We ran GW (G0W0 from HSE06) on KHO in Cmc21 and found that its theoretical minimum direct band gap is 7.226 eV.
We ran MVS on CdNb2O6 in C2/m and found that its effective mass of electrons is 1.47 mₑ.
We ran DFT-PBEsol on trigonal Hf₃TaBi₂P₂ in P3m1, no. 156 and found that its near-Fermi-level density of states (DOS, window half-width ≈ 0.2 eV) is 0.319 states/eV per atom, its G_VRH is 68.22 GPa, its Hill-averaged Young's modulus is 173.7 GPa, its elastic stiffness constant C11 is 189.0 GPa, its elastic stiffness constant C12 is 86.66 GPa and its elastic stiffness constant C13 is 100.1 GPa.
When R-niobium(V) oxide (-3% uniaxial strain along [001], other dimensions held) is calculated with DFT-HSE06, the theoretical minimum direct band gap is 4.389 eV, the strain energy is 10.56 meV/atom and the applied uniaxial stress (σ > 0 for tension) is -9.062 GPa. Measurements on unstrained Nb2O5 (orthorhombic T-phase, Pbam) find a band gap of 3.42 eV (powder, UV-vis spectroscopy).
When monoclinic AgAuGe₂Se₂S₄ in Cm, no. 8 is calculated with BEEF-vdW, the near-Fermi-level density of states (DOS, window half-width ≈ 0.4 eV) is 0.424 states/eV per atom.
When pyrochlore lutetium stannate is calculated with HISS+SOC, the theoretical E_g is 5.36 eV.
We ran MEAM (force field) on L12 CrNi₃ in Pm3̄m, no. 221 (+2% uniaxial strain along [001]) and found that its wavenumber of the lowest-lying optical phonon at the Brillouin zone centre (negative if imaginary) is 184.0 cm^-1.
We ran DFT-PBEsol on orthorhombic Sr₂CaSb₂ in Cmc2₁, no. 36 and found that its volume per atom is 36.0 Å3/atom.
We ran DFT-HSE06 on trigonal BeCd₂Te₃ in P3m1, no. 156 and found that its theoretical E_g is 1.95 eV.
When rhombohedral Y₂RuCo₃ in R3̄m, no. 166 (on the lattice of Sc2RuCo3) is calculated with WC, the theoretical E_g is 0.00 eV.
When cubic Fe₇Ni in Im3̄m, no. 229 is calculated with DFT-r2SCAN, the total magnetic moment per atom is 2.45 μB/atom.
When V3Mo5 in Im-3m is calculated with DFT-HSE06, the theoretical E_g is 0.00 eV.
When monoclinic CsK₂H₆N₃ in Cm, no. 8 is calculated with PET-OMat-S (machine-learned potential) (remark: doubtful: the cell and its end members may not have kept one structure), the E_mix (ref. CsH₂N and KH₂N, both Cm) is 4.033 meV/atom.
We ran DFT-r2SCAN on orthorhombic ordered Sn₀.₃₇₅Si₀.₁₂₅Ge₀.₅ in Amm2, no. 38 (+1% biaxial strain in the (100) plane) and found that its longest Si–X distance (X = first-shell neighbor) is 2.619 Å and its relative change in the (100) interplanar spacing is -0.541 %.
When AgPbSeF in P4/nmm (-0.5% biaxial strain in the (001) plane) is calculated with N12, the volume per atom is 19.7 Å3/atom.
When YWN3 in Ama2 is calculated with DFT-PBEsol (remark: without LO-TO splitting), the highest optical phonon frequency at Γ is 937 cm^-1.
When orthorhombic Hg₂Zn₃S₂Te₃ in Imm2, no. 44 is calculated with Stillinger-Weber (force field), the volume per atom is 26.7 Å3/atom.
When Cu3AsTe4 in I-42m (-2% uniaxial strain along [100]) is calculated with HISS, the near-Fermi-level density of states (DOS, window half-width ≈ 0.2 eV) is 0.090 states/eV per atom.
We ran PBE0 on Lu₂Zr₂O₇ pyrochlore and found that its theoretical E_g is 4.74 eV.
We ran r²SCAN+D3(BJ) on gamma-InSe in R3m (at 6 GPa) and found that its cell length a is 3.878 Å, its length of lattice vector c is 23.72 Å, its ρ_calc is 6.250 g/cm³, its average nearest-neighbor distance ⟨d_NN⟩ is 2.589 Å, its d_min(In–first shell) is 2.587 Å and its longest In–X distance (X = first-shell neighbor) is 2.705 Å. As measured, InSe (rhombohedral, R3m) at ambient pressure has a = 4 Å (X-ray diffraction) and a density of 5.59 g/cm³.
We ran EAM (force field) on tetragonal NiPtCu₈ in P4/m, no. 83 (+1.6% biaxial strain in the (001) plane) (remark: without LO-TO splitting) and found that its highest optical phonon frequency at Γ is 283 cm^-1.
When tetragonal Ta₂Si (ditantalum silicide) in I4/mcm, no. 140 is calculated with r²SCAN-L, the formation enthalpy is -0.52 eV/atom. Experiment gives it a formation enthalpy of -30 kcal/mol (298 K).
We ran DFT-PBEsol on trigonal Cd₂Zn₄S₃Se₃ in P3m1, no. 156 (-0.5% biaxial strain in the (10-10) plane) and found that its wavenumber of the lowest-lying optical phonon at the Brillouin zone centre (negative if imaginary) is 26.77 cm^-1.
We ran rigid-ion Morse (force field) on MgZn3O4 in I-42m (-0.5% uniaxial strain along [100]) and found that its strain energy is 0.036 meV/atom and its applied uniaxial stress (σ > 0 for tension) is -0.196 GPa.